Calculated properties

Calculations on Li2O (space group Fm-3m) with PBE yield a bulk modulus B$_0$ of 80 GPa. In experiments on it, the bulk modulus is 90 GPa (anti-fluorite).

Calculations on ZnO (space group F$\bar{4}$3m, No. 216) (at 6 GPa) with PBEsol yield a bulk modulus B$_0$ of 173 GPa. As measured, ZnO (wurtzite, P63mc) has a bulk modulus of 142.6 GPa (x-ray diffraction under pressure).

Calculations on NiAsSe (space group P2$_1$3, No. 198) with PET-OMAD-S (machine-learned potential) yield a bulk modulus B$_0$ of 112 GPa.

Calculations on CuAu$_3$ (space group Pm$\bar{3}$m, No. 221) with LDA yield a bulk modulus B$_0$ of 192 GPa.

Calculations on Al$_3$Pb (space group Pm$\bar{3}$m, No. 221) with EAM (force field) yield a bulk modulus B$_0$ of 56 GPa.

With PET-OMat-S (machine-learned potential), we obtain for CoAgAl2 (space group Fm-3m) a bulk modulus B$_0$ of 129 GPa.

Calculations on Pd (at 8 GPa) with PBE yield a bulk modulus B$_0$ of 212 GPa. Experimentally, Pd (fcc, Fm-3m) at ambient pressure has a bulk modulus of 195 GPa (0 K).

Calculations on Re (space group Fm-3m) with rev-vdW-DF2 yield a bulk modulus B$_0$ of 379 GPa. In the lab, Re (hcp, P63/mmc) shows a bulk modulus of 372 GPa.